Calculated properties

crystal & symmetry & system & functional & remark & result & expt. \\
\hline
LaCoPoO$_{6}$ & P312 & - & PET-MAD-S 1.6 (machine-learned potential) & - & lowest optical phonon at the zone centre (negative if imaginary) 99.45 cm⁻¹ & - \\
CaAgAl$_{6}$ & P4/mmm & - & DFT-HSE06 & - & theoretical band gap 0.00 eV & - \\
cubic boron arsenide & F$\bar{4}$3m & +1.5% strain applied along the [001] axis & DFT-HSE06 & without LO-TO splitting & top optical phonon 711 cm-1 & unstrained BAs (zinc blende, F-43m): highest zone-centre phonon 698 cm⁻¹ (single crystal, 294 K, Raman spectroscopy) \\
ordered Ra$_{2}$SrSe$_{2.5}$S$_{0.5}$ & C2/m & - & DFT-r2SCAN & doubtful & hole mass (harmonic mean over directions) 0.538 m_e & - \\